First-principles data

Compound  Symmetry  Case  Method  Remark  Result  experiment
Co₅Ni₃Pd₂  Amm2  -  SevenNet-0 (machine-learned potential)  -  Hill-averaged shear modulus GH 66.42 GPa; Young's modulus E in the Hill approximation 179.3 GPa; Hill-averaged Poisson ratio 0.349; polycrystalline longitudinal elastic wave velocity vl 5.480 km s⁻¹; polycrystalline shear wave velocity 2.635 km s⁻¹; Debye temperature ΘD from the average sound velocity 386.7 K  -
Xe  P6₃/mmc  at 1.5 GPa  r2SCAN+D3(BJ)  without LO-TO splitting  ω_max(Γ) 72 cm^-1  -
CSe₂  P4₂/mnm  at 4 GPa  LDA  doubtful  harmonic average of the effective mass of holes over crystal directions 0.532 m₀  -
PtFe₂CoNi  P4mm  -  HSE06  doubtful: it includes the strain energy of another functional's geometry  E_form -0.29 eV atom⁻¹  -
MnNi  Cmmm  -  PBEsol  doubtful  polycrystalline longitudinal elastic wave velocity vl 5.953 km s⁻¹; polycrystalline shear wave velocity 3.416 km s⁻¹; Debye temperature ΘD from the average sound velocity 506.6 K  MnNi (L1_0, P4/mmm): Debye temperature = 422 K (calorimetric, low-temperature specific heat)
TiCo₂PdSi₄  Pm  -  PBEsol  -  volume per atom 12.9 Å³/atom  -
C₄H₄I₂  P1̄  -  HSE06+D3  -  volume per atom 17.6 Å³/atom  volume = 16.56 Å³/atom (90 K, diffraction)
Mg₃Pd₄Ga₂  P3̄m1  +2.4% biaxial strain in the (0001) plane, other dimensions held  HSE06  doubtful  density of states within about 0.2 eV of the Fermi energy 0.299 states/eV per atom; E(ε) − E(0) 14.18 meV atom⁻¹  -
Zn5HgSiO8  Immm  -  SevenNet-0 (machine-learned potential)  -  E_form -1.39 eV atom⁻¹  -
CrTe₂  Pnnm  +1% biaxial strain in the (001) plane, other dimensions held  r²SCAN  not the ground state  net magnetization 0.00 Bohr magnetons per atom  unstrained CrTe2 (P-3m1): saturation moment per atom = 0.7 μB (magnetisation)
C6H8As2  P21/c  -  HISS+SOC  -  computed band-gap energy 2.02 eV  -
Hf₂CoMg  F4̄3m  -  PBEsol+SOC  -  net magnetization 0.23 Bohr magnetons per atom  -
wurtzite GaAs  P63mc  -3% biaxial strain in the (11-20) plane  MN15  -  computed band-gap energy 2.46 eV  unstrained GaAs (F-43m): band gap = 1.42 eV (300 K)
CdZn2Te3  P3m1  -  PBEsol  doubtful  mean clamped-ion dielectric constant 9.582; n∞ (orientational average) 3.095  -
BaNiF6  R-3m  +3% biaxial strain in the (0001) plane  r2SCAN-L  -  volume per atom 14.0 Å³/atom  -
MoCo₇  P6̄m2  -  HSE12s  doubtful: the cell isn't fully relaxed  density of states within about 0.2 eV of the Fermi energy 0.497 states/eV per atom; spin polarization around the Fermi energy -16.29 %; max. atomic spin moment ms 2.532 μB  -
MnNiSi  P63/mmc  at 1.5 GPa  LDA  -  density of states within about 0.2 eV of the Fermi energy 0.822 states/eV per atom; spin polarization around the Fermi energy -29.03 %; max. atomic spin moment ms 1.749 μB; magneto-crystalline anisotropy energy per atom (positive values indicate an easy axis) 0.029 meV atom⁻¹; volumetric magnetocrystalline anisotropy Kmc (positive for easy axis, negative for easy plane) 0.440 MJ/m³; orbital part of the moment on the most strongly magnetic element 0.023 μB  -
Ba₄SbAsBr₂  I4̄m2  on the lattice of Sr4SbAsBr2  r2SCAN0  -  computed minimum direct band gap 1.500 eV  -
ZnGeO₃ ilmenite  -  -  LDA  -  computed band-gap energy 2.47 eV  -
Zr2Pd7  C2/m  -  EAM (force field)  -  lowest Γ-point phonon frequency excluding acoustic modes (imaginary reported as negative) 52.02 cm^-1  -
CsLi₂I₃  P4̄m2  -  HSE06  -  E_form -1.53 eV atom⁻¹  -
413 MAX phase Ti₄AlN₃  -  +3% biaxial strain in the (10-10) plane  r²SCAN  -  lattice parameter c 24.09 angstrom; density 4.596 g/cm³; mean nearest-neighbour distance 2.187 angstrom; smallest first-neighbour distance of nitrogen 2.060 angstrom; d_max from N to its first coordination shell 2.173 angstrom; εzz (z normal to the (101̄0) plane) -1.448 %  unstrained Ti4AlN3 (P63/mmc): density = 4.6 g/cm³ (polycrystal, under 1 vol% TiN); unstrained Ti4AlN3 (hexagonal, P63/mmc): c = 23.385 Å
NbMoS4  -  sheet, +2% biaxial strain in its plane  LDA  -  density of states within about 0.2 eV of the Fermi energy 0.472 states/eV per atom  -
LaGaOSe₂  P4/nmm  -  PBEsol  -  volume per atom 20.8 Å³/atom  -
Mg₃Y₃PtCu₂  P6̄2m  at 2 GPa  MS2  -  density of states within about 0.2 eV of the Fermi energy 0.988 states/eV per atom  -
MnCo₃Fe₂Ni₂  P4̄m2  -  PBEsol+SOC  not the ground state  density of states within about 0.2 eV of the Fermi energy 1.132 states/eV per atom; max. atomic spin moment ms 2.216 μB; maximum on-site orbital magnetic moment (absolute value) 0.063 μB  -
CaIn  Pm3̄m  -  SevenNet-0 (machine-learned potential)  -  Hill-averaged shear modulus GH 10.45 GPa; Young's modulus E in the Hill approximation 28.55 GPa; single-crystal elastic constant C11 42.77 GPa; single-crystal elastic constant C12 31.64 GPa; single-crystal elastic constant C44 15.92 GPa; Hill-averaged Poisson ratio 0.365  -
Mo3Cr2  P4/mmm  +2.4% uniaxial strain along [001]  HSE06  -  computed band-gap energy 0.00 eV  -
C₁₄H₈Se₂  P2₁/c  -  r2SCAN+D3(BJ)  -  volume per atom 11.5 Å³/atom  volume = 12.07 Å³/atom (298 K, diffraction)
ZrPt₃Se₅Te₃  P3m1  +1.5% shear strain between [11-20] and [1-100]  HSE06  -  density of states within about 0.4 eV of the Fermi energy 0.211 states/eV per atom  -
Ga₃PAs₂  C2/c  -  r²SCAN  doubtful: it includes the strain energy of another functional's geometry  total energy with respect to the C2/m configuration with 56% unlike-atom pairs -1.222 meV atom⁻¹  -
MgHfO₃  R3̄  -  PBEsol  -  electron effective mass m* 1.95 m₀  -